crystal	space group	case	experiment	method	remark	result
VSbP	Pmma	-	-	r²SCAN+rVV10	the magnetic order is undecided	largest atomic moment 1.12 μB; magnetisation 0.00 T; size of the spin polarisation at Fermi level 0.00 %
AgNbS2	P63/mmc	no spin	-	r²SCAN+rVV10	-	volume 18.9 Å³/atom
Lu3O4	C2/c, #15	-	-	r²SCAN	-	density 9.42 g/cm³; energy above competing phases 52 meV/atom; cohesive energy 7.10 eV/atom
Sc6FeCu5O13	P-6m2, #187	-	-	r²SCAN+U	-	volume 12.5 Å³/atom
VCo2Ir	P4/mmm	-	-	r²SCAN	-	magnetic moment 0.43 μB/atom
B2 InLa	-	-	-	r²SCAN	-	density 6.80 g/cm³; energy above competing phases 19 meV/atom; cohesive energy 3.81 eV/atom; states at Fermi level 0.42 per eV per atom
ZrNi2O5	Pbam, #55	-	-	r²SCAN+U	-	formation energy -1.99 eV/atom
Fe5Si3	P4/mmm, #123	-	Fe5Si3 (P63/mcm): formation enthalpy -245 kJ/mol (298 K)	r²SCAN	-	formation energy -0.16 eV/atom
L12-ordered Pd3Co	-	-	-	r²SCAN	-	volume 14.2 Å³/atom
ZnFeMn2NbZr	C2/m, #12	-	-	r²SCAN	-	volume 15.2 Å³/atom
MnYCaC2	Pnma, #62	-	-	r²SCAN	-	largest atomic moment 1.08 μB; magnetisation 0.00 T; size of the spin polarisation at Fermi level 0.00 %; lead of parallel spins over the best other order -25 meV per magnetic atom
Co2Cu4K2S5	I4/mmm, #139	-	-	PBEsol	-	formation energy -0.55 eV/atom
high-cristobalite AlPO4	-	-	AlPO4 (P3121): volume 12.86 Å³/atom (diffraction)	r²SCAN	-	volume 17.5 Å³/atom
Al2La	P42/mmc, #131	-	Al2La (Fd-3m): bulk modulus 69 GPa	r²SCAN	-	bulk modulus 66 GPa
IrCuO2	Pmmm, #47	-	-	r²SCAN	-	density 10.43 g/cm³; energy above competing phases 144 meV/atom; cohesive energy 4.77 eV/atom; states at Fermi level 0.26 per eV per atom
Y2BiO5	P21/c	-	-	r²SCAN+rVV10	-	formation energy -2.93 eV/atom
Au2GeMoO6	P-1, #2	-	-	r²SCAN+rVV10	-	magnetic moment 0.00 μB/atom
ordered Cs2SbI0.5Br0.5Cl5	Cmmm, #65	(1 1 2) surface plane, alternative termination	-	r²SCAN	-	surface energy 0.16 J/m2
Sn3SbAs	R3m, #160	-	-	r²SCAN+rVV10	-	formation energy -0.01 eV/atom
VSb2	I4/mcm, #140	spin-paired calculation	-	r²SCAN	-	density 8.13 g/cm³; cohesive energy 3.31 eV/atom; states at Fermi level 0.752 per eV per atom
Mn2SrAs2	I4/mmm, #139	-	-	r²SCANh	-	volume 22.4 Å³/atom
IrSiO4	Pmma, #51	-	-	r²SCAN	-	calculated band gap 0.00 eV
MoCrSc2N4	C2, #5	-	-	r²SCAN	-	magnetic moment 0.00 μB/atom
Sc3MoN5	P-1	no spin	-	r²SCAN	-	volume 11.4 Å³/atom
AlTaOs2	P-3m1, #164	(0001) surface plane	-	r²SCAN	-	surface energy 3.07 J/m2
K4GeO3(NH2)2	P21/c	-	-	HSE06	-	calculated least direct gap 4.03 eV
FeMn2O3	Ibam, #72	(1 1 0) surface plane	-	r²SCAN	-	surface energy 0.80 J/m2
BiTlTe2	R-3m, #166	(21-34) surface plane	-	r²SCAN	-	surface energy 0.26 J/m2
CaCO3	P-1, #2	-	-	DD-r²SCANH	-	calculated band gap 9.30 eV
Al3Mn13Ti8	C2/m, #12	-	-	r²SCAN	-	volume 14.4 Å³/atom
ordered K0.75Li0.25Ge	Pnma, #62	-	-	mBJ	-	calculated excess of the least direct gap over the band gap in mBJ 0.00 eV
Ru2ZnO5	Pmn21, #31	-	-	r²SCAN	-	largest atomic moment 1.01 μB; magnetisation 0.00 T; size of the spin polarisation at Fermi level 0.00 %